{"formula": "tetragonal RuLa3Te2", "sg": "I4/mmm", "case": "Ba_La defect (6-fold site), site fraction 1/15", "xc": "r2SCAN meta-GGA", "electronic density of states near the Fermi level (within about 0.4 eV) [states/eV per atom]": 0.461}
{"formula": "fluorite-type CoSi2", "sg": "Fm-3m", "xc": "vdW-DF3-opt2", "electronic density of states near the Fermi level (within about 0.4 eV) [states/eV per atom]": 0.378}
{"formula": "tetragonal PbSnGa2Mg8", "sg": "I4/mmm", "xc": "DFT (PBEsol)", "electronic density of states near the Fermi level (within about 0.4 eV) [states/eV per atom]": 0.340, "Hill shear modulus [GPa]": 24.88, "polycrystalline Young's modulus (Hill) [GPa]": 62.48, "highest zone-center phonon frequency of the computed cell [cm^-1]": 247.6, "alloy formation enthalpy from the P4/mmm parent compounds Mg4GaSn and Mg4GaPb [meV atom⁻¹]": 0.223, "ν (Hill average)": 0.256}
{"formula": "tetragonal IrFe7", "sg": "I4/mmm", "xc": "MS-B86bl", "electronic density of states near the Fermi level (within about 0.4 eV) [states/eV per atom]": 0.770, "spin polarization near the Fermi level [%]": 23.78, "largest local magnetic moment (spin contribution) [μB]": 2.554}
{"formula": "gamma-titanium aluminide", "sg": "P4/mmm", "case": "Fe_Al defect, x_Fe = 12.5%", "xc": "HSE12", "remark": "doubtful: the cells may be in different spin or electronic states, so their differences needn't come from the stated change", "electronic density of states near the Fermi level (within about 0.4 eV) [states/eV per atom]": 0.324}
{"formula": "trigonal Al2ZrSr3O9", "sg": "P-3m1", "case": "neutral V_Al defect, 45 atoms/cell", "xc": "TM", "electronic density of states near the Fermi level (within about 0.4 eV) [states/eV per atom]": 0.703}
{"formula": "tetragonal Pt2IrCoSi2", "sg": "P-4m2", "xc": "HSE12", "electronic density of states near the Fermi level (within about 0.4 eV) [states/eV per atom]": 0.324}
{"formula": "orthorhombic Ir5Ta3", "sg": "Cmmm", "case": "neutral Ir_Ta defect (next to 10 Ir and 2 Ta), 32 atoms/cell", "xc": "DFT (PBEsol)", "electronic density of states near the Fermi level (within about 0.4 eV) [states/eV per atom]": 0.609}
{"formula": "D022 NbPd3", "sg": "I4/mmm", "case": "Hf substituting for Nb, 1 in 9", "xc": "vdW-DF2", "electronic density of states near the Fermi level (within about 0.4 eV) [states/eV per atom]": 0.506}
{"formula": "orthorhombic Cu2Sr4O4BrClI2", "sg": "Amm2", "xc": "BEEF-vdW", "electronic density of states near the Fermi level (within about 0.4 eV) [states/eV per atom]": 0.185}
{"formula": "rhombohedral AuCoIr2La6", "sg": "R3", "xc": "BEEF-vdW", "electronic density of states near the Fermi level (within about 0.4 eV) [states/eV per atom]": 0.839}
{"formula": "RuCo7Ni4", "sg": "P3m1", "case": "Ag substituting for Ni (site 4 of 4), 25% Ag", "xc": "v2-sregTM", "electronic density of states near the Fermi level (within about 0.4 eV) [states/eV per atom]": 0.969, "spin polarization near the Fermi level [%]": -51.36, "net magnetic moment of the simulation cell (spin only) [μB]": 13.55, "largest local magnetic moment (spin contribution) [μB]": 1.829}
{"formula": "Sn5Ge8Si", "sg": "Cm", "case": "In substituting for Sn (site 2 of 5), 1 in 15", "xc": "DFT (PBEsol)", "electronic density of states near the Fermi level (within about 0.4 eV) [states/eV per atom]": 0.114}
{"formula": "PdTeSe", "sg": "P21/m", "xc": "MS1", "electronic density of states near the Fermi level (within about 0.4 eV) [states/eV per atom]": 0.429}
{"formula": "monoclinic Bi3Sb2Se", "sg": "C2/m", "xc": "r2SCAN+rVV10", "electronic density of states near the Fermi level (within about 0.4 eV) [states/eV per atom]": 0.462}
{"formula": "RhPt2", "sg": "I4/mmm", "case": "neutral Pt vacancy, 27-atom cell", "xc": "TM", "electronic density of states near the Fermi level (within about 0.4 eV) [states/eV per atom]": 1.527}
{"formula": "rhombohedral Cu15GaPt16", "sg": "R-3m", "xc": "sX-LDA", "electronic density of states near the Fermi level (within about 0.4 eV) [states/eV per atom]": 0.293}
{"formula": "tetragonal Ga3PtMg", "sg": "I4mm", "case": "Li_Mg defect, x_Li = 20%", "xc": "DFT-LDA", "electronic density of states near the Fermi level (within about 0.4 eV) [states/eV per atom]": 0.373}
{"formula": "monoclinic TiSbTe", "sg": "C2/m", "case": "neutral Ti_Te defect, 30 atoms/cell", "xc": "DFT (PBEsol)", "remark": "doubtful: the average over energy may be far from the value at the Fermi level itself, and can even change the other way", "electronic density of states near the Fermi level (within about 0.4 eV) [states/eV per atom]": 0.502}
{"formula": "rhombohedral Al5NiTi", "sg": "R3m", "case": "Hf_Ti defect, site fraction 1/4", "xc": "HSE06 hybrid DFT", "electronic density of states near the Fermi level (within about 0.4 eV) [states/eV per atom]": 0.385}
{"formula": "rhombohedral Pt3Ca2Sb", "sg": "R-3m", "case": "neutral Sb_Ca defect, 24 atoms/cell", "xc": "HSE06 hybrid DFT", "electronic density of states near the Fermi level (within about 0.4 eV) [states/eV per atom]": 0.318}
{"formula": "NiAs-type CuSn", "case": "Ni_Cu defect, site fraction 1/16", "xc": "HSE06 hybrid DFT", "electronic density of states near the Fermi level (within about 0.4 eV) [states/eV per atom]": 0.249}
{"formula": "hexagonal Hf4GeC2P", "sg": "P-6m2", "xc": "DFT (PBEsol)", "electronic density of states near the Fermi level (within about 0.4 eV) [states/eV per atom]": 0.317}
{"formula": "NbRh", "sg": "P4/mmm", "case": "W substituting for Nb, 12.5% W", "xc": "HSE06 hybrid DFT", "electronic density of states near the Fermi level (within about 0.4 eV) [states/eV per atom]": 0.579}
{"formula": "monoclinic AlRuO4", "sg": "P21/c", "xc": "DFT (PBEsol)", "electronic density of states near the Fermi level (within about 0.4 eV) [states/eV per atom]": 0.559, "spin polarization near the Fermi level [%]": -18.02, "largest local magnetic moment (spin contribution) [μB]": 0.397}
{"formula": "tetragonal CoIr2Ru", "sg": "I-4m2", "case": "Ag_Ir defect (site 1 of 2), site fraction 1/16", "xc": "mBEEF", "electronic density of states near the Fermi level (within about 0.4 eV) [states/eV per atom]": 0.955, "spin polarization near the Fermi level [%]": 8.41, "net magnetic moment of the simulation cell (spin only) [μB]": 16.47}
{"formula": "VIr2Se6", "sg": "C2/m", "xc": "r2SCAN meta-GGA", "electronic density of states near the Fermi level (within about 0.4 eV) [states/eV per atom]": 0.507}
{"formula": "monoclinic Sn5Cu6Au", "sg": "Pm", "case": "Ge_Sn defect (site 4 of 5), site fraction 1/10", "xc": "DFT (PBEsol)", "electronic density of states near the Fermi level (within about 0.4 eV) [states/eV per atom]": 0.326}
{"formula": "orthorhombic CuSrO2", "case": "W_Cu defect, x_W = 12.5%", "xc": "DFT-LDA", "electronic density of states near the Fermi level (within about 0.4 eV) [states/eV per atom]": 0.216}
{"formula": "tetragonal Fe4Co8Si3Ge", "sg": "P4/mmm", "xc": "DFT (PBEsol)", "remark": "doubtful: the cells may differ in a second way, such as a distortion that only some of them made, so their differences needn't come from the stated change", "electronic density of states near the Fermi level (within about 0.4 eV) [states/eV per atom]": 0.763, "spin polarization near the Fermi level [%]": -45.66, "alloy formation enthalpy from the Pm-3m parent compounds Co2FeSi and Co2FeGe [meV atom⁻¹]": -7.211}
{"formula": "tetragonal PdPt3Sr2Si4", "sg": "P-4m2", "xc": "optB88-vdW", "electronic density of states near the Fermi level (within about 0.4 eV) [states/eV per atom]": 0.462}
{"formula": "tetragonal FeSr2O3Cl", "sg": "P4/nmm", "xc": "r2SCAN meta-GGA", "electronic density of states near the Fermi level (within about 0.4 eV) [states/eV per atom]": 0.109, "spin polarization near the Fermi level [%]": -47.75, "largest local magnetic moment (spin contribution) [μB]": 3.982, "measured": "ordered moment = 3.93 μB (for Fe, at 4 K, by neutron diffraction, on a powder)"}